Relaxed structures from a DFT study of In2O3 (Ia-3) with I on 1.04% of the O sites (4.8×10²⁰ cm⁻³); periodic array of neutral dopants, at the undoped r2SCAN lattice

They can include metastable forms, forms that only their symmetry keeps from distorting, and reference structures, such as a clean host or a free molecule. Many lattices were held, and may come from another functional.

A doped cell (1 I, 64 In and 95 O atoms), relaxed in r2SCAN on the undoped crystal's lattice:
160
Lattice="0 10.1568 10.1568 10.1568 0 10.1568 10.1568 10.1568 0" pbc="T T T"
In 10.16 10.13 0.036
O 8.734 8.802 0.98
O 6.065 6.484 1.342
O 3.752 4.114 1.44
In 7.3 5.054 2.555
In 7.967 10.152 2.551
In 5.1 7.588 2.875
In 10.145 12.705 2.89
O 6.436 9.156 3.65
O 11.494 11.138 3.647
O 4.107 1.437 3.743
O 6.088 3.633 3.748
O 3.756 6.026 3.658
O 9.201 8.744 3.737
O 1.411 3.748 4.117
O 6.523 6.397 4.111
O 8.726 11.502 4.11
In 5.073 0.012 5.076
In 7.647 2.862 5.108
In 5.089 5.06 5.079
In 10.154 5.078 5.105
In 2.567 7.248 5.076
In 7.636 7.96 5.066
In 5.112 10.092 5.093
In 10.161 10.165 5.078
In 12.69 12.36 5.077
O 3.638 3.741 6.044
O 8.745 6.459 6.045
O 11.58 8.81 6.046
O 6.502 11.486 6.045
O 6.523 1.34 6.051
O 4.115 6.498 6.423
O 6.069 8.705 6.43
O 11.133 11.58 6.411
O 9.191 13.812 6.405
O 6.382 4.112 6.515
O 11.502 6.027 6.51
O 1.336 6.062 6.502
O 8.821 9.205 6.497
O 13.901 11.132 6.501
O 9.086 3.779 6.56
In 5.069 2.545 7.276
In 10.155 7.63 7.273
In 2.873 5.076 7.612
In 7.894 5.161 7.62
In 7.284 10.157 7.617
In 12.36 10.155 7.604
In 17.457 10.161 7.6
In 7.968 15.233 7.617
In 10.159 12.698 7.942
In 5.082 7.608 7.962
In 15.247 7.613 7.962
In 9.996 2.729 8.491
O 13.9 9.177 8.714
O 8.817 11.138 8.715
O 11.492 14.265 8.717
O 8.772 0.98 8.822
O 6.388 6.07 8.758
O 9.166 6.541 8.829
O 0.994 8.745 8.803
O 11.137 8.727 8.808
O 3.774 9.173 8.753
O 6.044 11.584 8.814
O 16.193 11.576 8.807
O 14.26 13.818 8.819
O 9.193 16.673 8.822
O 11.491 4.205 8.853
O 3.634 6.424 9.186
O 13.823 6.41 9.188
O 6.498 8.83 9.188
O 16.685 8.815 9.17
O 11.584 11.492 9.168
O 8.731 13.9 9.173
O 8.573 3.878 9.402
In 12.707 7.955 10.128
In 15.239 10.137 10.126
In 10.159 10.162 10.131
In 7.623 12.363 10.14
In 12.685 13.031 10.142
In 10.151 15.228 10.145
In 12.721 2.899 10.207
In 10.147 5.19 10.232
In 7.592 7.299 10.172
In 2.544 7.95 10.182
In 5.09 10.165 10.169
In 17.689 12.327 10.219
In 5.091 15.229 10.156
In 15.203 15.247 10.165
In 7.619 17.422 10.162
O 8.736 8.834 11.093
O 3.667 11.499 11.139
O 13.821 11.489 11.092
O 6.51 13.891 11.129
O 16.618 13.905 11.145
O 11.564 16.579 11.119
O 11.622 6.432 11.152
O 11.108 3.673 11.513
O 6.031 6.504 11.504
O 4.106 8.74 11.496
O 14.291 8.697 11.468
O 9.184 11.578 11.464
O 19.337 11.589 11.504
O 11.114 13.804 11.467
O 8.791 6.089 11.612
O 11.496 9.173 11.556
O 6.41 11.14 11.565
O 16.565 11.088 11.585
O 13.874 14.258 11.58
O 8.822 16.183 11.595
O 11.501 19.327 11.595
In 10.176 7.602 12.305
In 15.255 12.705 12.294
In 5.093 12.699 12.369
In 10.147 17.762 12.368
In 7.911 10.144 12.643
In 13.086 10.097 12.63
In 12.363 5.069 12.72
In 2.879 10.165 12.703
In 17.412 15.239 12.703
In 12.346 15.271 12.662
In 10.174 12.665 13
In 15.215 17.783 13.039
O 11.572 11.093 13.725
O 9.066 8.576 13.797
O 6.394 9.191 13.808
O 14.427 11.474 13.788
O 18.953 14.275 13.807
O 13.89 16.214 13.809
O 11.134 6.525 13.897
O 16.17 13.808 13.902
O 8.857 14.217 13.857
O 11.111 16.654 13.909
O 13.828 8.79 14.248
O 8.743 11.416 14.197
O 11.649 13.912 14.178
O 16.648 16.578 14.26
O 13.798 18.983 14.269
In 10.169 9.855 14.94
In 13.055 12.504 14.907
In 10.146 5.091 15.23
In 17.765 13.038 15.233
In 12.692 17.431 15.233
In 7.559 7.937 15.26
In 15.265 15.277 15.251
O 11.601 8.818 16.175
O 13.873 13.925 16.189
O 18.878 16.575 16.209
I 10.892 11.966 16.428
O 8.833 9.177 16.598
O 13.897 11.128 16.592
O 14.262 16.671 16.582
O 16.196 18.902 16.581
O 16.588 14.264 16.665
In 10.152 7.619 17.431
In 15.25 12.691 17.433
In 12.448 10.089 17.815
In 13.038 15.24 17.786
O 16.581 16.199 18.888
O 14.243 13.806 18.96
O 11.576 11.51 19.42
